Within Boltzmann equation in the hybrid HSE06, zirconium tantalum oxide (Zr₆Ta₂O₁₇) (space group Ima2) (temperature: 300) is found to have a phonon ⟨Γ/ω⟩ at 300 K (HSE06, BTE) of 1.82 % and a coherence fraction κ_C/κ_L at 300 K (HSE06, BTE) of 20.74 %.

Within OFR2, the Mo-Zn-Ga compound MoZnGa₂ (space group I4/mmm) is found to have a theoretical E_gap of 0.0 eV.

magnesium manganese oxide (Mg₃MnO₄) (space group Pm3̄m) (temperature: 300, grain: 20) was studied in Boltzmann equation in PET-OMat, on a structure that the potential relaxed and DFT didn't, where its MLIP-predicted mean relative line width of the phonon modes at 300 K from the Peierls-Boltzmann equation equals 1.91 %, its κ_C/(κ_P + κ_C) at 300 K (phonon BTE, ML potential) equals 3.24 %, its relative contribution of four-phonon processes to the scattering of heat-carrying modes at 300 K, from the Boltzmann transport equation with a machine-learned potential equals 10.1 % and its cutoff MFP giving half of the total lattice thermal conductivity at 300 K by the BTE with a machine-learned force field equals 52.3 nm.

Ba₃NNb₅O₁₄ (space group P2) was studied in r²SCANh, where its net spin moment equals 0.0 μB per atom.

Within r2SCAN, Au₃Ge₂P₆Si₃ (space group I4̄3m) is found to have a net spin moment of 0.0 μB per atom.

cesium lead copper bromide (CsPbCu₄Br₇) (space group F4̄3m) was studied in HSE06, where its theoretical min. direct gap equals 3.26 eV.

Within r2SCAN, the (302) surface of Cu2ZnGaAlSe5 (space group P1) is found to have a γ_surf of 0.5 J m⁻².

Experimentally, ZrO2 (monoclinic, P21/c) has a smallest direct gap of 5.3 eV (electron energy loss spectroscopy). Within G₀W₀@r²SCAN, ZrO2 (space group Pca21) (start: r²SCAN) is found to have a minimum over k of E_c(k) − E_v(k) in r2SCAN-based G0W0 of 5.97 eV and a r2SCAN-based G0W0 direct–fundamental gap difference of 0.15 eV.

Within r²SCAN+DMFT at 600 K with a fixed double counting, paramagnetic, with an assumed rate for phonons, MnSn2 (space group I4/mcm) (double counting: fixed, bands: r2scan, kelvin: 600) is found to have an electrical resistivity at 600 K from dynamical mean-field theory of 110 μΩ·cm and a S (DMFT, 600 K) of 6 μV K⁻¹.

AlAs₃NaSb (space group Pnma) (temperature: 300) was studied in r²SCAN+rVV10, where its c-axis phonon thermal conductivity κ_ph at T = 300 K (Boltzmann transport equation, r²SCAN meta-GGA) equals 0.74 W/(m K).

LaAgTi2O6 (space group R32) was studied in Meep, on r²SCAN with the gap of HSE06, where its ER of the wire-grid polarizer (WGP) at 248 nm equals 24.0 dB and its wire-grid polarizer transmittance at 248 nm equals 49 %.

Ga₃GeO₆ (space group Cm) was studied in r2SCAN, where its rigidity modulus equals 60 GPa and its Young's modulus E equals 159 GPa.